Calculated properties

MgZnGa4N4F4 in F-43m was studied in PBE, where its V/N equals 12.3 Å³/atom. Within PBEsol, PtNiAgCu₅ in Pmm2 (ε_[001] = +1.5%, uniaxial) is found to have a V/N of 12.4 Å³/atom. PbZrS₃ in Pnma was studied in PET-OMat-S (machine-learned potential), where its V/N equals 25.1 Å³/atom. When PbZrS3 (Pnma) is measured, the volume is 23.63 Å³/atom (diffraction). Within PET-OMat-S (machine-learned potential), In₄TeSeS₂ in Pm (remark: doubtful: it relaxed to a cell whose proportions differ from the given one's by over 8%) is found to have a V/N of 29.6 Å³/atom. anatase-type ZrO₂ was studied in CHGNet 0.3.0 (machine-learned potential), where its V/N equals 14.9 Å³/atom. In experiments on ZrO2 (P21/c), the volume is 11.73 Å³/atom (298 K, diffraction). Within MACE-MPA-0 (machine-learned potential), Ga₂AlBN₂As₂ in P3m1 is found to have a V/N of 14.9 Å³/atom. Within r²SCAN, Os in P63/mmc is found to have a V/N of 14.0 Å³/atom. In the lab, it shows a volume of 13.98 Å³/atom (diffraction). TiHfC₂ in P4/mmm was studied in LDA, where its V/N equals 11.0 Å³/atom. HfV₅CN₅ in P3m1 (-3.6% equibiaxial strain in (0001)) was studied in MACE-MPA-0 (machine-learned potential), where its V/N equals 9.2 Å³/atom. cubic perovskite LaAlO₃ (ε_[001] = -2%, uniaxial) was studied in PBEsol+D4, where its V/N equals 10.5 Å³/atom. Measurements on unstrained LaAlO3 (Pm-3m) find a volume of 11.11 Å³/atom (diffraction). Within PBE+D3(BJ), Mo₃ReS₇Se in P3m1 (-2% equibiaxial strain in (0001)) is found to have a V/N of 16.9 Å³/atom. CdZnTe₂ in P3m1 was studied in PBE+D3, where its V/N equals 31.3 Å³/atom. Within GFN1-xTB (tight binding), In₂GaAlP₄ in R3m is found to have a V/N of 23.9 Å³/atom. Within PBE+U, CaHoV₂O₆ in Pc is found to have a V/N of 11.4 Å³/atom. Within PBE+U, Na₂Li₄V₂O₇ in C2 is found to have a V/N of 10.0 Å³/atom. C2SiN4 in I-42d was studied in PET-MAD-S 1.6 (machine-learned potential), where its V/N equals 6.9 Å³/atom.